Simulation summary

Tb7CoI12 (R-3) by r2SCAN+rVV10 (remark: 4f levels left out) -> calculated band gap 0.3 eV
CsNaTiO3 (Cmcm) by HSE06 hybrid DFT -> calculated band gap 5.2 eV
Mg2SnGe(SO4)6 (R3) by r2SCANh -> calculated band gap 4.9 eV
Pb4Sb2Te2S5 (R-3m) by r2SCAN+rVV10 -> calculated band gap 0.4 eV
Zn8TiSn15O40 (Cm) by r2SCANh -> calculated band gap 2.8 eV
Ag16PtTa15O48 (R-3) by HSE06 hybrid DFT -> calculated band gap 0.3 eV
CuGa15Bi8P8 (C2) by HSE06 hybrid DFT -> calculated band gap 0.0 eV
MgCdO2 (R-3m) by HSE06 hybrid DFT -> calculated band gap 2.9 eV
Ga4SnSb2Te (I-4) by r2SCAN meta-GGA -> calculated band gap 0.3 eV
Mg11Cd4BeTe16 (I-42m) by HSEsol -> calculated band gap 2.7 eV
Bi4As2S3 (P-3m1) by rev-vdW-DF2 -> calculated band gap 0.5 eV
Ag2HgSiSe4 (I-4) by HSE06 hybrid DFT -> calculated band gap 1.3 eV
BaCuTeF (P4/nmm) by r2SCAN+rVV10 -> calculated band gap 1.2 eV [measured: band gap 2.3 eV]
Ba3MoN3 (R-3) by HSE06 hybrid DFT -> calculated band gap 0.0 eV
La5AgSe8 (I-4) by QSGW -> calculated band gap 2.7 eV
HgGeTe (P3m1) by HSE06 hybrid DFT -> calculated band gap 0.0 eV
Sr15In16SnO40 (P1) by r2SCANh -> calculated band gap 2.1 eV
Ag4ZnSi2S7 (Cc), start: HSE06 by GW (G0W0@HSE06) -> calculated band gap 3.0 eV
Mg2InTaO6 (R3) by evGW0 -> calculated band gap 5.9 eV
BiTiNbO6 (Pna21) by HSE06 hybrid DFT -> calculated band gap 3.7 eV
Tl5Hg2I4Br5 (I4/mcm) by HSE06 hybrid DFT -> calculated band gap 2.8 eV
CdIn2SnAs4 (I-42m), start: HSE06 by GW (G0W0@HSE06) -> calculated band gap 0.6 eV
TlCuZrTe3 (Cmcm) by r2SCAN meta-GGA -> calculated band gap 0.0 eV
Pb7BeGa16Te16Se16 (P1) by HSEsol -> calculated band gap 1.8 eV
Sc4Ge3 (I-43d) by r2SCAN+rVV10 -> calculated band gap 0.0 eV
KSbO3 (R-3) by HSE06 hybrid DFT -> calculated band gap 4.7 eV
BiSc6S3 (P21/m) by HSE06 hybrid DFT -> calculated band gap 0.0 eV
CaYO(BO3) (Pnma) by HSE06 hybrid DFT -> calculated band gap 6.1 eV
Pd5TlSi (P4/mmm) by r2SCAN meta-GGA -> calculated band gap 0.0 eV
Cs2CdTe2 (Ibam) by HSE06+D3 -> calculated band gap 3.0 eV
Fe3Al2 (R-3m) by r2SCAN meta-GGA -> calculated band gap 0.0 eV
LaSi3N5 (P212121) by DD-r2SCANH with spin-orbit coupling -> calculated band gap 5.4 eV [measured: optical gap 4.5 eV (as the onset of absorption, at an unstated temperature, by diffuse reflectance)]